Q: What does LDA give for W₁₄TaMo in I4̄2m, #121?
A: The ΔEf is 0.1 eV atom⁻¹.

Task: estimate the HSE06@PBE result for In₃AlP₄ in Pmm2, #25.
Answer: computed band gap 1.6 eV
Experimentally, In3AlP4 (alloy, P63mc) has a band gap of 2.05 eV (nanostructure, 300 K, cathodoluminescence).